r2SCAN0 predicts that AlGeS (space group #166) has a computed smallest direct gap of 2.040 eV.
HSE06 gives Al3As2Bi (space group #44) a computed smallest direct gap of 1.304 eV.
TM gives In2CH2 (space group #164) a computed smallest direct gap of 0.992 eV.
GW (G0W0@HSE06) gives Sn3SeS5 (space group #156) ((0001) biaxial strain, ε = +0.75%) a computed smallest direct gap of 2.423 eV.
revTPSS predicts that InAl3As2Sb2 (space group R3m) has a computed smallest direct gap of 0.588 eV.
HSE06 gives BaCaBiF (space group P4/nmm) a computed smallest direct gap of 1.690 eV.
rSCAN gives LaPdAs (space group #216) (constrained to the LaPdSb lattice) a computed smallest direct gap of 0.515 eV.
PBEsol gives RbSiH2 (space group #5) (biaxially strained by +2% in the (100) plane, cell otherwise fixed) a computed smallest direct gap of 2.236 eV.
r2SCAN gives Cd2ZrO4 (space group Pbam) (on the lattice of Ca2ZrO4) a computed smallest direct gap of 2.022 eV.
DD-r2SCANH gives NaMgBO3 (space group #2) a computed smallest direct gap of 8.345 eV.
HSE06 predicts that In3GaAlP5 (space group #160) has a computed smallest direct gap of 1.542 eV and a hole mass (harmonic mean over directions) of 0.249 m_e.
HSE06 gives Rb2Zn2PAs (space group #187) a computed smallest direct gap of 1.144 eV.
r2SCAN0 gives CdHe2TiF6 (space group #225) a computed smallest direct gap of 8.128 eV.
HSE06 predicts that NaYIn2Br6 (space group R3) has a computed smallest direct gap of 4.337 eV.
r2SCAN gives LiTiRhPb (space group #216) (at p = 2.5 GPa) a computed smallest direct gap of 1.557 eV.
HISS predicts that perovskite potassium zinc fluoride (space group #221) (at p = 10 GPa) has a computed smallest direct gap of 10.13 eV.
HISS predicts that Zn7Se3Te4 (space group #160) has a computed smallest direct gap of 1.819 eV.
evGW0@r2SCAN gives Na5CuSb2 (space group R-3m) a computed smallest direct gap of 1.779 eV.
LC-ωPBE+SOC predicts that trigonal silver dicyanamide (AgC2N3) (under uniaxial strain of +2% in the [1-100] direction) has a computed smallest direct gap of 9.698 eV.
As measured, AlN (F-43m) has a smallest direct gap of 5.93 eV (film, spectroscopic ellipsometry). HSE06 gives AlN (space group P42/mnm) (+1% biaxial strain in the (110) plane) a computed smallest direct gap of 5.127 eV.
evGW0@r2SCAN predicts that potassium fluoroselenite (space group #11) (under uniaxial strain of +0.8% in the [100] direction) has a computed smallest direct gap of 7.583 eV.
LMBJ gives ordered Cd0.75Zn0.25Se (space group #156) a computed smallest direct gap of 2.048 eV.
HSE06 predicts that zinc silicon nitride (space group #166) has a computed smallest direct gap of 4.322 eV.
SCAN gives ScAgOSe (space group P4/nmm) a computed smallest direct gap of 1.482 eV.
PBE0 predicts that CuSi2P3 (space group #44) (at p = 12 GPa) has a computed smallest direct gap of 0.802 eV.
evGW0@PBEsol gives TaN (space group I41md) (+2.4% biaxial strain in the (001) plane, other dimensions held) a computed smallest direct gap of 1.075 eV.
SCAN+rVV10 gives BClBrI (space group #11) a computed smallest direct gap of 3.758 eV.
Measurements on Se (P3221) find a smallest direct gap of 1.95 eV (at an unstated temperature). HSE06+D3(BJ) gives selenium (space group #148) a computed smallest direct gap of 2.288 eV.
DD-RSH-CAM gives Cs2AuScH6 (space group #8) a computed smallest direct gap of 4.744 eV.
r2SCAN gives CsKSeS (space group #156) a computed smallest direct gap of 1.649 eV.
Measurements on unstrained Cu2SiS3 (Cc) find a band gap of 2.56 eV (powder). ωB97X gives monoclinic Cu2SiS3 (space group #9) (sheared by +5.4% between the [010] and [100] axes) a computed smallest direct gap of 7.460 eV.
Experiment gives Cd0.5Zn0.5S0.5Se0.5 (wurtzite, P63mc) a band gap of 2.43 eV (film, 300 K, optical transmission). CAM-B3LYP predicts that CdZnSSe (space group #115) has a computed smallest direct gap of 4.687 eV.